[DFT-PBE] ordered Hf0.5Zr0.5Si [P2_1/m]: average volume per atom = 17.5 Å³/atom
[PBEsol+D3] ordered In0.5Ga0.25Al0.25Sb [Pmm2], (001) biaxial strain, ε = +2%: average volume per atom = 32.1 Å³/atom
[MACE-MPA-0 (machine-learned potential)] FeCoPd [P3m1], under uniaxial strain of -2% in the [0001] direction: average volume per atom = 13.0 Å³/atom
[PBE+D3(BJ)] ordered AlTe0.5Se0.375S0.125 [P3m1], (0001) biaxial strain, ε = -2.4%: average volume per atom = 26.0 Å³/atom
[PBE+D3(BJ)] Zn3In2O6 [P3m1]: average volume per atom = 13.0 Å³/atom
[PET-OMat-S (machine-learned potential)] MgCoO2 [Pmc21]: average volume per atom = 12.3 Å³/atom
[Stillinger-Weber (force field)] ordered CdS0.125Se0.5Te0.375 [P3m1], (0001) biaxial strain, ε = -0.5%: average volume per atom = 29.3 Å³/atom
[vdW-DF2] C [R-3m], (0001) biaxial strain, ε = -1.2%: average volume per atom = 8.8 Å³/atom; vs expt.: unstrained C (Fd-3m): volume = 5.67 Å³/atom (303 K, diffraction)
[DFT-PBEsol] K2AgSbBr6 [Fm-3m]: average volume per atom = 33.3 Å³/atom
[MACE-MPA-0 (machine-learned potential)] KNbO3 [Pm-3m], under uniaxial strain of -2.4% in the [111] direction: average volume per atom = 13.2 Å³/atom; vs expt.: unstrained KNbO3 (P4mm): volume = 12.98 Å³/atom (diffraction)
[optB88-vdW] ordered PbS0.2Se0.4Te0.4 [R3m], (0001) biaxial strain, ε = -1.2%: average volume per atom = 31.3 Å³/atom
[MACE-MPA-0 (machine-learned potential)] ordered Ge0.5Si0.5O2 [P6_3]: average volume per atom = 17.2 Å³/atom
[DFT-PBEsol] ordered Sc0.5Ga0.5N [R-3m], (0001) biaxial strain, ε = -0.5%: average volume per atom = 10.2 Å³/atom
[DFT-PBEsol] PtGe2 [P6/mmm]: average volume per atom = 16.6 Å³/atom; vs expt.: PtGe2 (Pnnm): volume = 17.39 Å³/atom (diffraction)
[PBE+D3(BJ)] ordered AlSe0.5S0.5 [P3m1], ordered, space group P3m1, 33% unlike pairs: average volume per atom = 22.9 Å³/atom
[DFT-PBE] VCo3N [Pm-3m]: average volume per atom = 10.5 Å³/atom
[DFT (LDA)] ordered In0.4Ga0.6P0.2As0.8 [R3m]: average volume per atom = 23.8 Å³/atom
[DFT-r2SCAN] ordered Sn0.25Ge0.75 [P3m1]: average volume per atom = 25.8 Å³/atom
[rigid-ion Morse (force field)] Zr2TiGeO8 [Cm] (remark: doubtful: it relaxed to a cell whose proportions differ from the given one's by over 8%): average volume per atom = 12.8 Å³/atom
[PET-OMAD-S (machine-learned potential)] In5N2As3 [R3m], +1.6% uniaxial strain along [0001]: average volume per atom = 22.9 Å³/atom
[WC] Ti3Cu [Pm-3n]: average volume per atom = 15.0 Å³/atom; vs expt.: Ti3Cu (P4/mmm): volume = 15.53 Å³/atom (diffraction)
[DFT-PBEsol] TiZr2O6 [P-3m1]: average volume per atom = 10.2 Å³/atom
[DFT-PBEsol] hexagonal Na3Bi [P6_3/mmc]: average volume per atom = 30.5 Å³/atom
[PET-OMat-S+D3(BJ) (machine-learned potential)] Ta2O5 [Pmmn], (100) biaxial strain, ε = -1.5%: average volume per atom = 13.7 Å³/atom; vs expt.: unstrained Ta2O5 (Pmmm): volume = 12.73 Å³/atom (diffraction)